Crystal; Symmetry; Case; experiment; Theory; Remark; Result
LaYBi(100) slab; P4/nmm; 11.5 Å film; -; DFT-r2SCAN; -; theoretical band gap 0.00 eV
Zr3Ti2NbN6; P3m1; V substituting for Nb, 1 in 4; -; DFT-HSE06; doubtful: the cells may differ in a second way, such as a distortion that only some of them made, so their differences needn't come from the stated change; substitution energy -0.59 eV
Sn₄S₇O; R3m; -; -; MACE-MPA-0 (machine-learned potential); -; "transverse speed of sound in a polycrystal 2.505 km/s; elastic Debye temperature 291.8 K"
La₂MnPt₄Si₃; P4̄m2; Co atom occupying a Mn lattice site (Co_Mn), 1 in 4; -; PET-OMat-S (machine-learned potential); not the ground state; substitution energy 0.29 eV
CsCo₂S₂(101) slab; I4/mmm; 7.1 Å film; -; DFT-r2SCAN; -; ionization potential 3.97 eV
Ba2VN3; Cmcm; neutral Ba vacancy, 36-atom cell; -; DD-RSH-CAM; -; "net spin moment of the cell 2 μB; largest spin moment on one atom 0.441 μB"
Zr₅Pb₃Sb; P6₃/mcm; In atom occupying a Pb lattice site (In_Pb), 1 in 12; -; DFT (LDA); -; density of states within about 0.4 eV of the Fermi level 0.561 states/eV per atom
HfMoCN; P31m; Cr atom occupying a Mo lattice site (Cr_Mo) (6-fold site), 11.1% Cr; -; DFT-HSE06; -; density of states within about 0.4 eV of the Fermi level 0.299 states/eV per atom
Pt2AgIrCu4Al12; Cm; -; -; BEEF-vdW; doubtful: it includes the strain energy of another functional's geometry; formation energy -0.40 eV/atom
Ca3YHf2As6; C2/m; (010) surface, 11.9 Å film; -; HSEsol; -; density of states within about 0.2 eV of the Fermi level 0.276 states/eV per atom
HfWO4; P4/nmm; (100) surface, 3.5 Å film; -; vdW-DF-cx; doubtful: the cells may differ in a second way, such as a distortion that only some of them made, so their differences needn't come from the stated change; ionization potential 3.76 eV
pseudo-hollandite TlCr₅S₈; -; -; a = 17.767, b = 3.431, c = 8.594 Å (on the paper's own axes); DFT-r2SCAN; not the ground state; "lattice constant a 18.00 Å; lattice constant b 3.485 Å; lattice constant c 8.723 Å"